Calculated properties

According to HSE06, trigonal ordered Sn$_{0.125}$Si$_{0.875}$ (P3m1, No. 156) ((0001) biaxial strain, ε$_∥$ = +3.6%, ε$_⊥$ = 0) (remark: doubtful) has a calculated band gap of 0.26 eV.

According to LDA, trigonal Al$_2$C$_2$Sr (P$\bar{3}$m1, No. 164) (biaxial ε$_∥$ = -0.5%, (0001) plane) has a calculated band gap of 0.36 eV.

According to HSE06, monoclinic Pb$_4$S$_2$Se$_3$Sn$_2$Te (C2, No. 5) has a calculated band gap of 0.51 eV.

According to HSE06, TaTiSi2As2 (P4mm) (on the lattice of TaVSi2As2) has a calculated band gap of 0.00 eV.

At the GW (G0W0 from PBE) level, triclinic Br$_3$Rb (P$\bar{1}$, No. 2) (in the KBr$_3$ lattice) shows a calculated band gap of 3.99 eV.

According to PBEsol, monoclinic NbO$_6$ScSr$_2$ (C2/m, No. 12) has a calculated band gap of 3.00 eV.

According to HSE06, Cd4Al3GaAs4O4 (P1) has a calculated band gap of 0.99 eV.

At the evGW0@r²SCAN level, orthorhombic Al$_2$GaN$_3$ (Immm, No. 71) ((010) biaxial strain, ε$_∥$ = +1.5%, ε$_⊥$ = 0) shows a calculated band gap of 4.27 eV. When Al2GaN3 (alloy, P63mc) is measured, the band gap is 4.87 eV (film, optical transmittance and reflectance).

According to r²SCAN+SOC, cubic MoZn$_3$ (Pm$\bar{3}$m, No. 221) has a calculated band gap of 0.00 eV.

At the HSE06 level, tetragonal Bi$_3$CuHf$_2$ (P$\bar{4}$m2, No. 115) shows a calculated band gap of 0.00 eV.

At the HSE06 level, tetragonal ordered Cd$_{0.25}$Zn$_{0.75}$Te (P$\bar{4}$m2, No. 115) (biaxial ε$_∥$ = +1.6%, (001) plane) shows a calculated band gap of 1.90 eV.

According to HSE06, MnIn (P6/mmm) (-2% uniaxial strain along [11-20]) has a calculated band gap of 0.00 eV.